CuGaSSe [P3m1], -1.5% uniaxial strain along [0001]; PET-MAD-S 1.6 (machine-learned potential); volume: 20.5 Å3/atom
Cu3AsS4 [Pmn2_1, #31], (001) plane strained biaxially by +1%; DFT (PBE); volume: 19.1 Å3/atom [lab value: unstrained Cu3AsS4 (Pmn21): volume 18.37 Å³/atom (diffraction)]
Ag2PtCeMg4 [R-3m, #166]; PET-OMat-S (machine-learned potential); volume: 22.5 Å3/atom
Co3HgC [Pm-3m]; r2SCAN meta-GGA (remark: doubtful); volume: 11.7 Å3/atom
CdZn3S2Te2 [Cmm2], +2% biaxial strain in the (010) plane; Stillinger-Weber (force field); volume: 25.9 Å3/atom
ordered GaAs0.25Sb0.75 [R3m, #160], (0001) plane strained biaxially by +3%; PBE+D3(BJ); volume: 28.9 Å3/atom
orthorhombic CaH2; DFT (PBEsol); volume: 11.4 Å3/atom [lab value: volume 12.23 Å³/atom (293 K, diffraction)]
CoAl2 [P-3m1], spins ferromagnetic; r2SCAN meta-GGA (remark: doubtful); volume: 13.4 Å3/atom
Ti2Hf2C3N [R3m, #160], uniaxial [1-100] strain of +1.6%; PET-OMAD-S (machine-learned potential); volume: 11.0 Å3/atom
TaPb2FeO6 [Fm-3m, #225]; SevenNet-l3i5 (machine-learned potential) (remark: not the ground state); volume: 13.2 Å3/atom
PtCoRuSi6 [Imm2, #44], (100) plane strained biaxially by +1%; DFT (PBE); volume: 14.8 Å3/atom
NaLiCo2O4 [P2/m]; DFT (PBE); volume: 9.0 Å3/atom
Cu3Cd2S3Se2 [R3m, #160]; DFT (PBEsol); volume: 21.0 Å3/atom
BN [F-43m], at 4.5 GPa; DFT (PBEsol); volume: 5.8 Å3/atom [lab value: BN (F-43m) at ambient pressure: volume 5.91 Å³/atom (diffraction)]
In2GaAs3 [Cmcm, #63], at 2 GPa; PET-OMat-S (machine-learned potential) (remark: doubtful: it relaxed to a cell whose proportions differ from the given one's by over 8%); volume: 25.7 Å3/atom
Pb2AgAu [Fm-3m, #225]; MACE-MPA-0 (machine-learned potential); volume: 24.6 Å3/atom
Se [C2/m, #12]; DFT-LDA; volume: 21.5 Å3/atom [lab value: Se (P21/c): volume 30.13 Å³/atom (diffraction)]
kagome LuMn6Sn6 [P6/mmm], +2% biaxial strain in the (0001) plane; DFT-LDA; volume: 16.8 Å3/atom
Hg2ClI [I4mm]; r2SCAN+D3(BJ); volume: 32.0 Å3/atom
ZnSnTe2 [P-6m2, #187]; PBE+D3(BJ); volume: 34.5 Å3/atom
LaLuO3 [P63/mmc]; DFT (PBEsol); volume: 15.8 Å3/atom
B2 ZnY; DFT (PBEsol); volume: 21.8 Å3/atom [lab value: volume 22.56 Å³/atom (diffraction)]
Hf3CaBa2O9 [Amm2, #38], uniaxial [100] strain of -2.4%; DFT (PBE); volume: 14.3 Å3/atom
InGaNAs [P3m1], +1% uniaxial strain along [0001]; PET-MAD-S 1.6 (machine-learned potential); volume: 19.1 Å3/atom
rock-salt AgF [Fm-3m]; DFT (PBEsol); volume: 14.6 Å3/atom [lab value: volume 14.89 Å³/atom (diffraction)]
NiCoFe2 [P4/mmm, #123]; EAM (force field); volume: 11.5 Å3/atom
WHfN2 [P-6m2, #187], (0001) plane strained biaxially by +2.4%; r2SCAN meta-GGA; volume: 11.1 Å3/atom
ordered Nb0.5Ta0.5Se0.5Te1.5 [P3m1, #156]; vdW-DF2; volume: 30.4 Å3/atom
AlCuRu [I4mm, #107]; DFT (PBE); volume: 13.3 Å3/atom
In2CuAgSe4 [Aem2, #39]; DFT (PBE); volume: 27.3 Å3/atom
PdMnTe2 [P-3m1, #164], uniaxial [0001] strain of -0.5%; SevenNet-0 (machine-learned potential); volume: 22.8 Å3/atom
ordered W0.5Mo0.5SSe [P-6m2, #187], (0001) plane strained biaxially by -1.5%; r2SCAN+rVV10; volume: 18.9 Å3/atom